With r2SCAN+rVV10, we obtain for Ag2Te3 (P2_12_12, no. 18) a calculated E_gap of 0.5 eV.
With G0W0 with spin-orbit coupling, we obtain for Cl4GaLi (I-4, no. 82) a calculated E_gap of 8.0 eV.
With evGW0, we obtain for Br5InNa4 (I4/mmm, no. 139) a calculated E_gap of 2.6 eV.
With HSE06 with spin-orbit coupling, we obtain for AgBr (P-3m1, no. 164) a calculated E_gap of 2.3 eV. In experiments on AgBr (rock-salt, Fm-3m), the band gap is 2.7 eV.
With hybrid DFT (HSE06), we obtain for Ba3S4Sn (R3m, no. 160) a calculated E_gap of 2.0 eV.
Calculations on AgCd2InSe4 (Pmn2_1, no. 31) with hybrid DFT (HSE06) yield a calculated E_gap of 1.3 eV.
Calculations on Cl6KRb2Sb (Fm-3m, no. 225) with r2SCAN+rVV10 yield a calculated E_gap of 3.6 eV.
Calculations on C2CuN4Sc (R-3m, no. 166) with r2SCAN+D4 yield a calculated E_gap of 1.5 eV.
With hybrid DFT (HSE06), we obtain for Ag2HgSnTe4 (I-4, no. 82) a calculated E_gap of 0.5 eV.
With r2SCAN+rVV10, we obtain for K2MgSe4Sn (I-42m, no. 121) a calculated E_gap of 2.4 eV.
With GW (G0W0@r2SCAN), we obtain for BeLi2SiTe4 (I-4, no. 82) (start: r²SCAN) a calculated E_gap of 2.7 eV.
Calculations on kesterite Ag2GeS4Zn (I-4, no. 82) with HSE06 with spin-orbit coupling yield a calculated E_gap of 2.1 eV. Experiment gives Ag2GeS4Zn (tetragonal, I-42m) a band gap of 2.5 eV.
With hybrid DFT (HSE06), we obtain for Nb2O5 (I4_1/amd, no. 141) a calculated E_gap of 3.0 eV. In experiments on Nb2O5 (phase not stated), the band gap is 3.4 eV (n-type).
With hybrid DFT (HSE06), we obtain for H2Na7O12P3 (Pmn2_1, no. 31) a calculated E_gap of 5.4 eV.
Calculations on NaCl (F-43m) with hybrid DFT (HSE06) yield a calculated E_gap of 6.3 eV. When NaCl (Fm-3m) is measured, the band gap is 8.5 eV.
With evGW0, we obtain for GaLiO2 (I-42d, no. 122) a calculated E_gap of 6.5 eV. Experimentally, GaLiO2 (Pna21) has a band gap of 5.6 eV (powder, optical band gap).
Calculations on AgSe2Y (P-3m1, no. 164) with hybrid DFT (HSE06) yield a calculated E_gap of 1.9 eV.
With DFT (r2SCAN), we obtain for BaF6Hg2 (I4/mmm, no. 139) a calculated E_gap of 2.4 eV.
With hybrid DFT (HSE06), we obtain for BiBr2O2Sc (Pmma, no. 51) a calculated E_gap of 3.9 eV.
With DFT (PBEsol), we obtain for Rh2Si2Th (I4/mmm, no. 139) a calculated E_gap of 0.0 eV.
Calculations on Rb2O2·2H2O (Immm, no. 71) with hybrid DFT (HSE06) yield a calculated E_gap of 4.8 eV.
With hybrid DFT (HSE06), we obtain for Li2BaGeO4 (I-42m) a calculated E_gap of 5.7 eV.
Calculations on BrI2La (Cmcm, no. 63) with DD-r2SCANH with spin-orbit coupling yield a calculated E_gap of 3.7 eV.
With hybrid DFT (HSE06), we obtain for HgLu2S4 (Fd-3m, no. 227) a calculated E_gap of 1.2 eV.
Calculations on F6NaSbSr (P3, no. 143) with G0W0 with spin-orbit coupling yield a calculated E_gap of 7.7 eV.
Calculations on CuLiP2Sr2 (Pmmn, no. 59) with DFT (r2SCAN) yield a calculated E_gap of 0.9 eV.
Calculations on AsCs3OZn (P6_3mc, no. 186) with DFT (r2SCAN) yield a calculated E_gap of 1.1 eV.
With hybrid DFT (HSE06), we obtain for HfO6Sb2 (P3, no. 143) a calculated E_gap of 3.0 eV.
With DD-r2SCANH with spin-orbit coupling, we obtain for AgNbO3 (R3c, no. 161) a calculated E_gap of 3.7 eV. In experiments on AgNbO3 (phase not stated), the band gap is 2.86 eV.
Calculations on O3Pb2Rb2 (R-3m, no. 166) with hybrid DFT (HSE06) yield a calculated E_gap of 2.3 eV.
Calculations on BaPt2Sb2 (P4/nmm, no. 129) with DFT (r2SCAN) yield a calculated E_gap of 0.0 eV. Experimentally, it has a band gap of 0 eV (CaBe2Ge2 type, a metal, no gap).
Calculations on 1T-SnSe2 (P-3m1) with hybrid DFT (HSE06) yield a calculated E_gap of 1.3 eV. Experimentally, SnSe2 (P-3m1) has a band gap of 1.0 eV.